Calculated properties

## La4As2SbBi in P2/m, No. 10, +1.2% uniaxial strain along [100]
PET-OMAD-S (machine-learned potential) results
strain-induced change in total energy: 0.566 meV/atom
longitudinal stress in uniaxial tension (+) or compression (−): 0.498 GPa

## ordered Cs2SeTe0.5S1.5 in P1, No. 1, P1 order with 25% unlike pairs
DFT-HSE06 results
volume per atom: 39.5 A^3/atom

## La2MoO6 in Ccce, No. 68
DFT-r2SCAN results
remark: doubtful: it includes the strain energy of another functional's geometry
formation enthalpy: -3.24 eV atom⁻¹

## FePdSe4 in P-1, No. 2
HISS results
theoretical band-gap energy: 0.00 eV

## CsMg2Cd2As3 in Pmmm
DFT-PBEsol results
formation enthalpy: -0.46 eV atom⁻¹

## α-tetrathiafulvalene (C6H4S4) in P21/c, at 1.5 GPa
r2SCAN+rVV10 results
remark: doubtful
electron band mass: 1.15 m0

## Ag2TiN2 in P-3m1, No. 164
PET-MAD-S 1.6 (machine-learned potential) results
volume per atom: 12.3 A^3/atom

## Fr2KI3 in P-3m1, P3m1 order with 33% unlike pairs
CAM-B3LYP results
theoretical band-gap energy: 7.10 eV

## ordered SrZr0.5Ti0.5O3 in Fm-3m, No. 225
DFT-r2SCAN results
formation enthalpy: -3.50 eV atom⁻¹

## AgC4N3 in Ima2
r2SCAN+rVV10 results
theoretical direct gap Eg,dir: 3.692 eV

## Ti4RuRh in P4/mmm, No. 123
AM05 results
volume per atom: 14.9 A^3/atom

## CuFeP2 in P21/m, No. 11
PET-OMat-S (machine-learned potential) results
bulk modulus B0: 136 GPa

## WPd4Ag in Pmmm, No. 47
BEEF-vdW results
electronic density of states near the Fermi level (within about 0.2 eV): 0.545 states/eV per atom

## ordered HfS1.5Te0.5 in C2/m, No. 12, +2% uniaxial strain along [010]
HSE06+D3(BJ) results
theoretical direct gap Eg,dir: 0.916 eV

## La2Cu3Al4Ge in P-4m2, No. 115, on the lattice of La2Au3Al4Ge
HSEsol+SOC results
electronic density of states near the Fermi level (within about 0.2 eV): 0.336 states/eV per atom

## LiIO3 in P63, +1% uniaxial strain along [0001]
DFT-PBEsol results
remark: without LO-TO splitting
top zone-centre optical mode: 778 1/cm
experiment: unstrained LiIO3 (P63): highest zone-centre phonon = 848 cm⁻¹ (single crystal, E1 polar mode, Raman)

## Ti2Mo2CN in Imm2, No. 44
DFT-r2SCAN results
volume per atom: 12.6 A^3/atom

## ScPt2Hg in P4/mmm, No. 123
DFT-PBEsol results
electronic density of states near the Fermi level (within about 0.2 eV): 0.504 states/eV per atom
⟨vF⟩: 4.834 10⁵ m/s

## Heusler NbCo2Al, -1.5% uniaxial strain along [001]
DFT-HSE06 results
magnetic moment: 0.50 Bohr magnetons per atom
experiment: unstrained NbCo2Al (L2_1, Fm-3m): saturation moment per atom = 0.338 μB

## Pb5HgSe6 in C2/m, No. 12, +1.5% biaxial strain in the (001) plane
DFT-PBEsol results
strain-induced change in total energy: 2.340 meV/atom
mean in-plane stress σ∥ (positive = tensile): 0.916 GPa

## beta-NaFeO2-type zinc germanium dinitride, +2.25% uniaxial strain along [100]
DFT-r2SCAN results
hole conductivity effective mass (directional harmonic mean): 0.585 m0
strain-induced change in total energy: 4.758 meV/atom
longitudinal stress in uniaxial tension (+) or compression (−): 6.182 GPa

## PdAg3Au3In5 in P3m1, No. 156
DFT-r2SCAN results
electronic density of states near the Fermi level (within about 0.4 eV): 0.367 states/eV per atom

## VSn in P6/mmm, No. 191, -2% biaxial strain in the (10-10) plane
PBEsol+DMFT results
largest screened d-shell local moment in the paramagnetic phase: 0.472 μB
largest instantaneous d-electron local moment: 1.974 μB
quasiparticle mass enhancement: 1.519

## Y2Nb2SiO9 in C2/m, No. 12
DFT-PBEsol results
mass per unit volume: 5.275 g/cm^3
mean NN distance: 1.896 Å
a-axis length: 16.51 Å
lattice parameter b: 5.842 Å
lattice parameter c: 7.548 Å
lattice angle β of the conventional cell: 112.1 deg

## monoclinic hafnium dioxide in P21/c, No. 14, -2.25% biaxial strain in the (001) plane, other dimensions held
GW (G₀W₀@PBE) results
theoretical direct gap Eg,dir: 5.810 eV
experiment: unstrained HfO2 (monoclinic, P21/c): smallest direct gap = 5.61 eV (powder, 300 K, diffuse reflectance)

## Ti4TaAl5 in P4/mmm, No. 123
MACE-MPA-0 (machine-learned potential) results
volume per atom: 16.3 A^3/atom

## Eu2BiSb2 in Immm, No. 71
PET-OMat-S (machine-learned potential) results
VRH shear modulus G: 18.54 GPa
Young's modulus (Voigt–Reuss–Hill average): 48.18 GPa
Poisson's ratio (Voigt–Reuss–Hill average): 0.299
longitudinal sound velocity vl (polycrystalline): 2.874 km s⁻¹
polycrystalline shear wave velocity: 1.538 km s⁻¹
elastic Debye temperature θD: 161.0 K

## Mn3Ga2Si in Cmmm, No. 65
PBEsol+DMFT results
largest screened d-shell local moment in the paramagnetic phase: 2.444 μB
largest instantaneous d-electron local moment: 2.897 μB

## GaSeBr7 in Pc, No. 7, +2% uniaxial strain along [100]
r2SCAN+D3(BJ) results
a-axis length: 6.684 Å
lattice parameter b: 6.539 Å
lattice parameter c: 14.28 Å
mass per unit volume: 3.860 g/cm^3
mean NN distance: 2.338 Å
minimum first-shell distance around Br: 2.326 Å
experiment: GaSeBr7 (Pc): c = 14.316 Å (single crystal, 208 K, single-crystal X-ray diffraction, on the paper's own axes)

## Mn5Fe2Co3 in P4/mmm, No. 123, +2% biaxial strain in the (100) plane
SOGGA results
DOS spin polarization near EF: 77.81 %
largest on-site spin moment: 2.693 μB

## Ga2BiO5 in C2/c, No. 15
MACE-MPA-0 (machine-learned potential) results
volume per atom: 12.2 A^3/atom

## LiS (lithium persulfide) in P63/mmc, No. 194
MS-PBEl results
hole conductivity effective mass (directional harmonic mean): 1.010 m0